Calculated properties

r2SCAN meta-GGA run on HfW₄C₅ (hafnium tungsten carbide) (R3m) finished: bulk modulus = 362 GPa
r2SCAN meta-GGA run on InPaO₄ (indium protactinium oxide) (P2₁2₁2) finished: bulk modulus = 100 GPa
r2SCAN meta-GGA run on La₂Tc₂O₇ (lanthanum technetium oxide) (Fd3̄m) finished: bulk modulus = 189 GPa
r2SCAN meta-GGA run on Fe3Ni (Pm-3n) finished: bulk modulus = 183 GPa
r2SCAN meta-GGA run on YSiB₂O₅N (P1̄) finished: bulk modulus = 218 GPa
r2SCAN meta-GGA run on Ti₂AlC MAX phase (P6₃/mmc) finished: bulk modulus = 147 GPa [lab value: bulk modulus = 139.6 GPa (300 K, resonant ultrasound spectroscopy)]
r2SCAN meta-GGA run on Ga₉As₈N (P1) finished: bulk modulus = 78 GPa
r²SCAN+U run on CuO (copper oxide) (Pbcm) finished: bulk modulus = 119 GPa
r2SCAN meta-GGA run on Co2Pd3 (P4132) finished: bulk modulus = 182 GPa
r2SCAN meta-GGA run on WP (tungsten phosphide) (I4₁md) finished: bulk modulus = 256 GPa
r²SCAN+U run on Li₂Mn₂(SO₄)₃ (Pbcn) finished: bulk modulus = 72 GPa
r2SCAN meta-GGA run on intermetallic CaPd₄Ga₃ (P6₃/mmc) finished: bulk modulus = 100 GPa
r2SCAN meta-GGA run on TiMoC₂ (titanium molybdenum carbide) (R3̄m) finished: bulk modulus = 310 GPa
r2SCAN meta-GGA run on perovskite TbMnO₃ finished: bulk modulus = 174 GPa [lab value: bulk modulus = 188 GPa (orthorhombic, synchrotron XRD)]
r2SCAN meta-GGA run on CaCo₂P₂ (calcium cobalt phosphide) (P4/nmm) finished: bulk modulus = 135 GPa
r²SCAN+rVV10 run on Li₂Y₂Sn₂Mo₉O₂₄ (R3m) finished: bulk modulus = 86 GPa
DFT (PBEsol) run on CoCrN₂ (cobalt chromium nitride) (P4̄m2) finished: bulk modulus = 259 GPa
r2SCAN meta-GGA run on TiIr3 (R-3m) finished: bulk modulus = 303 GPa
r2SCAN meta-GGA run on intermetallic ScTi₄Mn₂ (I4/mmm) finished: bulk modulus = 82 GPa
DFT (PBEsol) run on Mo₁₂Fe₁₂C₅ (molybdenum iron carbide) (F4̄3m) finished: bulk modulus = 313 GPa
DFT (PBEsol) run on intermetallic Ti₂RuAl (Fm3̄m) finished: bulk modulus = 172 GPa
r2SCAN meta-GGA run on ZrTi₂NbVN₅ (R3m) finished: bulk modulus = 266 GPa
r²SCAN+U run on Cd₃Mn₅O₈ (cadmium manganese oxide) (I4̄3m) finished: bulk modulus = 114 GPa
r2SCAN meta-GGA run on AgMg₂(PO₄)₂ (P1̄) finished: bulk modulus = 85 GPa